Simulation summary

Pt2CoNiGe2 (P-4m2) by vdW-DF-C09 → calculated E_gap 0.0 eV
NiZn7 intermetallic (Fm-3m, No. 225) by SevenNet-0 (machine-learned potential) → formation energy per atom -0.1 eV atom⁻¹
PdCuSn4 intermetallic (P4/mmm, No. 123) by PBEsol → DOS near E_F (about ±0.2 eV) 0.347 states/eV per atom
lanthanum aluminum titanium oxide (LaAlTiO5) (C2/c, No. 15), (001) plane strained biaxially by +3%, remaining dimensions unchanged by HSE06 → average nearest-neighbor distance ⟨d_NN⟩ 1.890 Å, shortest La–neighbor distance in the first coordination shell 2.325 Å, maximum first-shell La–neighbour separation r_max 2.658 Å
copper niobium sulfide (Cu3Nb2S8) (P-3m1, No. 164) by r²SCAN+rVV10 → formation energy per atom -0.6 eV atom⁻¹
magnesium cadmium mercury selenide (MgCdHg2Se4) (P3m1, No. 156), P3m1 ordered phase, 30% dissimilar pairs by HSE06 → energy difference ΔE with respect to the P3m1 arrangement having 20% dissimilar-atom pairs 1.530 meV/atom
Al3Ga intermetallic (Pm-3m, No. 221) by HSE06 → ν (Hill average) 0.427, aggregate compressional wave velocity V_P 4.832 km/s, shear sound speed (polycrystalline) 1.723 km/s, Debye characteristic temperature from elastic data 228.6 K
CaV2In4 intermetallic (I4/mmm, No. 139) by r2SCAN (remark: not the ground state) → magnetization M 0.7 μB/atom
UCo3 intermetallic (R-3m, No. 166) by PBEsol+SOC → DOS near E_F (about ±0.4 eV) 1.693 states/eV per atom
Sr2IrPtGa4 intermetallic (Amm2, No. 38) by optB88-vdW → DOS near E_F (about ±0.2 eV) 0.452 states/eV per atom
Ru4NiCu3Al8 intermetallic (Amm2, No. 38), -1% equibiaxial strain in (010) by BEEF-vdW → DOS near E_F (about ±0.4 eV) 0.350 states/eV per atom
silver phosphide (Ag3P11) (Cm, No. 8), 1.5 GPa by HSE06 → calculated E_gap 1.5 eV
iron zinc silicide (Fe5Zn4Si) (P4/mmm, No. 123) by PET-OMat-S (machine-learned potential) → min. optical phonon freq. at Γ (imag. as negative) 64.43 cm-1
copper tin phosphide (Cu2SnP2) (P-3m1, No. 164) by PET-MAD-S 1.6 (machine-learned potential) → formation energy per atom 0.0 eV atom⁻¹
C12H10Cl2ZnN2O4 (P-1) by rVV10 → volume per atom 10 Å³ per atom
lead germanide (Pb2Ge3) (R3m, No. 160) by PET-OMat-S (machine-learned potential) → min. optical phonon freq. at Γ (imag. as negative) 15.92 cm-1
molybdenum silicide (MoSi2) (P4/mmm, No. 123), using the FeSi2 cell parameters by PBEsol → DOS near E_F (about ±0.2 eV) 0.654 states/eV per atom, average Fermi velocity 3.831 10⁵ m/s
barium niobium antimonide (BaNbSb2) (R-3m, No. 166) by PBEsol → formation energy per atom -0.4 eV atom⁻¹
barium lanthanum ruthenium oxide (Ba2LaRuO6) (P-1, No. 2) by PET-OMat-S (machine-learned potential) → volume per atom 16 Å³ per atom [measured: volume = 15.59 Å³/atom (diffraction)]
VNi5 intermetallic (C2/m, No. 12) by MACE-MPA-0 (machine-learned potential) → volume per atom 11 Å³ per atom
Ti3Co2Au3 (P-62m) by EAM (force field) → elastic constant C44 44.52 GPa, ν (Hill average) 0.378, aggregate compressional wave velocity V_P 4.010 km/s, shear sound speed (polycrystalline) 1.778 km/s, Debye characteristic temperature from elastic data 235.9 K
Co2NiGa3 intermetallic (P4/mmm, No. 123), -1.5% equibiaxial strain in (001) by HSE06 → DOS near E_F (about ±0.2 eV) 0.177 states/eV per atom
Zn2TeSe (P-4m2, No. 115) by HSE06 → ρ 5.387 g/cm^3, average nearest-neighbor distance ⟨d_NN⟩ 2.551 Å, length of lattice vector a 4.200 Å, lattice parameter c 11.79 Å, average distance from the Te site to its 4 nearest neighbors 2.632 Å
Bi2O2Se (I4/mmm, No. 139), shear strain of +2.25% between the [001] and [100] directions by LDA (VWN) → electron effective mass 0.16 m_0 [measured: unstrained Bi2O2Se (tetragonal anti-ThCr2Si2 type, I4/mmm): electron mass = 0.17 m_e (single crystal, in the basal plane, Shubnikov-de Haas)]